DFT-HSE06 gives orthorhombic CuSnSb2 (Cmmm) a density of states within about 0.2 eV of the Fermi energy of 0.436 states/eV per atom.
DFT-PBEsol gives orthorhombic La2Y2O4TeSe (Amm2) (+2% (001) biaxial strain) an average volume per atom of 19.9 A^3/atom.
DFT-HSE06 predicts that Ga3Al2BAs6 (P3m1) (-0.8% biaxial strain in the (0001) plane) (remark: without LO-TO splitting) has a top zone-centre optical mode of 656 cm-1.
LAK gives TaW4Ru (P-3m1) a ΔHf of -0.01 eV atom⁻¹.
DFT-HSE06 predicts that B2 iron monosilicide (-2% (111) biaxial strain) (remark: without LO-TO splitting) has a top zone-centre optical mode of 377 cm-1. In the lab, unstrained FeSi (cubic B20, P213) shows a highest zone-centre phonon of 454 cm⁻¹ (single crystal, 4 K, far-infrared reflectivity).
SevenNet-l3i5 (machine-learned potential) gives monoclinic Ba2Nb2O7 (C2/m) (remark: without LO-TO splitting) a top zone-centre optical mode of 862 cm-1.
SCAN+rVV10 gives ZrTe2 (R-3m) (at 4.5 GPa) a density of states within about 0.2 eV of the Fermi energy of 0.294 states/eV per atom and a Fermi velocity averaged over the Fermi surface of 6.066 10⁵ m/s.
PET-OMat-S (machine-learned potential) predicts that tetragonal Au4CuSi (P4/mmm) has an average volume per atom of 18.1 A^3/atom.
DFT (LDA) gives β-silicon nitride (+2% uniaxial strain parallel to [0001]) a calculated electronic band gap of 3.72 eV. In experiments on unstrained Si3N4 (amorphous), the band gap is 5.0 eV (approximate value).
DD-r2SCANH predicts that trigonal HfW2O8 (hafnium tungstate) (P-3m1) (+1.6% equibiaxial strain in (0001), other strain components zero) has a calculated minimum vertical band gap of 6.934 eV.
DFT-r2SCAN predicts that hexagonal TiAuZn4 (P6/mmm) (at the lattice parameters of ZrAuZn4) has a c-axis resistivity–mean free path product of 9.372 10⁻¹⁶ Ω m².
DFT-HSE06 gives tetragonal CaMgGa2Al (I-4m2) a density of states within about 0.2 eV of the Fermi energy of 0.199 states/eV per atom.
HSE06+D3(BJ) gives BiRhI6 (C2) (-2.25% uniaxial strain along [100]) an average volume per atom of 35.5 A^3/atom.
r2SCAN+SOC gives orthorhombic Hf2ZrN (Immm) a ΔHf of -0.98 eV atom⁻¹.
DFT-PBEsol gives cubic Mg3NiSc4 (Im-3m) a ΔHf of -0.04 eV atom⁻¹.
HISS predicts that tetragonal InVO4 (indium vanadate) (I4_1/a) has a calculated electronic band gap of 4.01 eV.